Calculated properties

formula	space group	system	experiment	theory	remark	result
RuFe2Ni(110) surface	P4/mmm	6.3-Å-thick slab	-	AM05	-	net magnetic moment μ 1.78 μB/atom
AlBN2	P-4m2	oxygen substituting for nitrogen, 1 out of 16	-	PBE	-	calculated width of the largest electronic gap close to E_F 1.791 eV; calculated occupied-unoccupied gap 0.000 eV
Co3NiSi8	Pm-3m	germanium substituting for silicon, 1 out of 16	-	PBE	-	electronic density of states near the Fermi level (within about 0.4 eV) 0.275 states/eV per atom
Sr2AgO4(001) surface	I4/mmm	18.7-Å-thick slab	-	AM05	doubtful	electronic density of states near the Fermi level (within about 0.2 eV) 0.218 states/eV per atom
Ge2Si	Pmn21	neutral missing silicon atom (site 1 of 2), 24-atom host supercell, Ge-rich regime	-	LDA	doubtful: it includes the strain energy of another functional's geometry	E_form 2.49 eV
ZnSnAsSb(11-20) surface	R3m	10.6-Å-thick slab	-	PBEsol	-	surface energy per unit area 0.54 J m-2
YScIn2N4	C2/m	-	-	MACE-MPA-0+D3(BJ) (machine-learned potential)	-	shear modulus (VRH average) 93.18 GPa; Young's modulus (Voigt–Reuss–Hill average) 233.2 GPa; Poisson's ratio from the Hill-averaged bulk and shear moduli 0.251; polycrystalline longitudinal sound velocity 6.398 km/s; transverse sound velocity v_t of the polycrystalline aggregate 3.688 km/s; θ_D from elastic constants 522.4 K
B1 lithium chloride(001) surface	-	7.6-Å-thick slab	-	revTPSS	-	electron affinity (EA) 0.95 eV
tin(II) fluoride	P212121	-	-	LAK	-	calculated width of the largest electronic gap close to E_F 3.600 eV; calculated occupied-unoccupied gap 3.600 eV
lead(II) sulfite	P21/m	-	PbSO3 (phase not stated): formation enthalpy = -669.9 kJ/mol (298 K)	PBEsol	-	formation enthalpy -1.34 eV per atom
MnP-type tungsten phosphide(100) surface	Pnma	8.5-Å-thick slab	-	PET-OMat-S (machine-learned potential)	-	surface energy per unit area 2.14 J m-2
zinc germanium nitride(11-20) surface	R3m	4.8-Å-thick slab	-	r2SCAN	-	surface energy per unit area 1.50 J m-2
YAuTi2O6	Pmn21	-	-	PBE	doubtful: it includes the strain energy of another functional's geometry	formation enthalpy -2.54 eV per atom
NiPt	P-6m2	-	NiPt (disordered, Fm-3m): saturation moment per atom = 0.25 μB (disordered, vibrating sample magnetometer)	vdW-DF-cx	-	net magnetic moment μ 0.52 μB/atom
ordered HfVGe0.5Si0.5	P4mm	zirconium substituting for vanadium, 1 out of 8	-	PBEsol	-	electronic density of states near the Fermi level (within about 0.4 eV) 0.495 states/eV per atom
dicalcium cuprate	Immm	-	-	r2SCAN	-	electronic density of states near the Fermi level (within about 0.2 eV) 0.113 states/eV per atom
Mg2ZnO3	I4/mmm	nitrogen substituting for oxygen (next to 2 Mg and 4 Zn), doped with 16.7% nitrogen and biaxially strained by +0.75% in the (001) plane	-	PBEsol	-	cell length a 3.019 Å; lattice parameter c 12.78 Å; average bond length at the dopant site (6 nearest neighbors) 2.131 Å; change in average atomic volume 1.427 %
romarchite (stannous oxide)	-	fluorine substituting for oxygen, 1 out of 16	-	PBE+D3(BJ)	-	ΔE_sub -0.13 eV
Li2BiNbO6	C2/m	-	-	PBEsol	-	formation enthalpy -1.93 eV per atom
Cu7Ni5Al4	P-43m	-	-	LDA	doubtful: it includes the strain energy of another functional's geometry	Cu3Al–Ni3Al mixing energy (Fm-3m endmembers as reference) -42.93 meV atom⁻¹
ordered W0.5Mo0.5GeSi	Amm2	-	-	PET-OMat-S (machine-learned potential)	-	formation enthalpy -0.19 eV per atom
NaLaOSe	R3m	neutral missing sodium atom, 28-site supercell, all Δμ = 0 relative to the elemental phases	-	LDA	doubtful: it includes the strain energy of another functional's geometry	E_form 2.54 eV
ordered PdTe0.5Se1.5	P21	sheet, 1-layer	-	rev-vdW-DF2	-	average nearest-neighbor distance 2.475 Å; height difference Δz between the highest and lowest atoms 1.788 Å; cell length a 5.752 Å; unit-cell edge length b 6.001 Å
tungsten mononitride	P63/mmc	tin substituting for tungsten (site 1 of 2), 1 out of 16	-	PET-OMat-S (machine-learned potential)	-	ΔE_sub 3.90 eV
HfZrSi2	P21/c	(100) surface, 12.2 Å film	-	PBEsol	-	average nearest-neighbor distance 2.543 Å; film thickness (nucleus to nucleus) 11.37 Å; minimum nearest-neighbour distance 2.367 Å
RbBr	Pm-3m	-	RbBr (Fm-3m): band gap = 7.7 eV (single crystal)	RPBE	-	calculated E_g 4.81 eV
2H-tantalum(IV) sulfide	P63/mmc	sheet, thickness of 4 layers	TaS2 (P63/mmc): work function = 5.6 eV	r²SCAN+D3(BJ)	-	work function φ 6.11 eV
ZrO2	Pca21	neutral H interstitial, 24-atom cell	-	PBEsol	-	largest atomic shift in the host crystal 0.139 Å
ordered W0.5Mo0.5Si2(110) surface	P4/mmm	6.8-Å-thick slab	-	PBE	doubtful: it includes the strain energy of another functional's geometry	surface energy per unit area 2.22 J m-2
ZnCr2Se4	Fd-3m	neutral missing chromium atom, 28-site supercell, all Δμ = 0 relative to the elemental phases	-	PET-OMat-S (machine-learned potential)	-	E_form 2.70 eV
manganese arsenide(001) surface	Pnma	6.0-Å-thick slab	-	MACE-MPA-0 (machine-learned potential)	doubtful	surface energy per unit area 0.92 J m-2
zircon (ZrSiO4)	-	(110) face, 9.4-Å-thick slab	-	r²SCAN+rVV10	doubtful: it includes the strain energy of another functional's geometry	surface energy per unit area 1.63 J m-2